* rhombohedral Bi<sub>2</sub>Te<sub>3</sub> (No. 160): DFT (LDA) cell volume per atom 33.3 Å3/atom [lab value: Bi2Te3 (R-3m): volume = 33.87 Å³/atom (diffraction)]
* monoclinic TlInF<sub>3</sub> (No. 12): DFT-PBEsol cell volume per atom 18.5 Å3/atom
* orthorhombic AgAuSn<sub>2</sub> (No. 58): SevenNet-l3i5 (machine-learned potential) cell volume per atom 23.8 Å3/atom
* Hf6Sb2As (P-62m): DFT-PBEsol cell volume per atom 20.4 Å3/atom
* tetragonal Ti<sub>2</sub>Co<sub>2</sub>Al (No. 127): MACE-MPA-0 (machine-learned potential) cell volume per atom 13.6 Å3/atom
* tetragonal BaPt<sub>2</sub>Ga<sub>2</sub> (No. 129): DFT (r2SCAN) cell volume per atom 21.0 Å3/atom
* NiAs-type BaO (P63/mmc): MACE-MPA-0 (machine-learned potential) cell volume per atom 21.6 Å3/atom
* Pb6STeSe4 (Cm): GFN1-xTB (tight binding) cell volume per atom 26.2 Å3/atom
* tetragonal CaAgTeF (No. 129): DFT-PBEsol cell volume per atom 20.1 Å3/atom
* monoclinic Fe<sub>6</sub>IrAl (No. 12): DFT-PBEsol cell volume per atom 11.8 Å3/atom
* tetragonal AgAuIn<sub>4</sub> (No. 97): DFT (r2SCAN) cell volume per atom 22.3 Å3/atom
* monoclinic W<sub>2</sub>HfTiSi<sub>2</sub>Ge<sub>6</sub> (No. 5): DFT (r2SCAN) cell volume per atom 15.5 Å3/atom
* rhombohedral Mn<sub>2</sub>Fe<sub>5</sub>Co (No. 160): DFT (r2SCAN) cell volume per atom 10.0 Å3/atom
* MgAg2SiTe4 (I-42m): DFT (r2SCAN) cell volume per atom 31.3 Å3/atom
* orthorhombic ZrTiTaGe<sub>2</sub> (No. 65): BEEF-vdW cell volume per atom 17.5 Å3/atom
* orthorhombic MgH<sub>2</sub>OCl<sub>2</sub> (No. 62): DFT-PBEsol cell volume per atom 15.0 Å3/atom
* rhombohedral ZrTiV<sub>3</sub>Ir (No. 160): BEEF-vdW cell volume per atom 15.9 Å3/atom
* monoclinic BaSr<sub>3</sub>Cu<sub>2</sub>Si<sub>4</sub>O<sub>14</sub> (No. 8): hybrid DFT (HSE06) cell volume per atom 14.3 Å3/atom
* monoclinic ZrS<sub>2</sub> (No. 11): DFT-PBEsol cell volume per atom 19.6 Å3/atom
* rhombohedral CoSi (No. 166): DFT (r2SCAN) cell volume per atom 10.5 Å3/atom
* BaAg2SnTe3Se (P1): DFT (r2SCAN) cell volume per atom 33.2 Å3/atom
* marcasite-type RuN<sub>2</sub>: PET-OMAD-S (machine-learned potential) cell volume per atom 8.8 Å3/atom
* VMo3 (Immm): PET-MAD-S 1.6 (machine-learned potential) cell volume per atom 15.1 Å3/atom
* monoclinic Ga<sub>3</sub>PAs<sub>2</sub> (No. 6): GFN1-xTB (tight binding) cell volume per atom 23.5 Å3/atom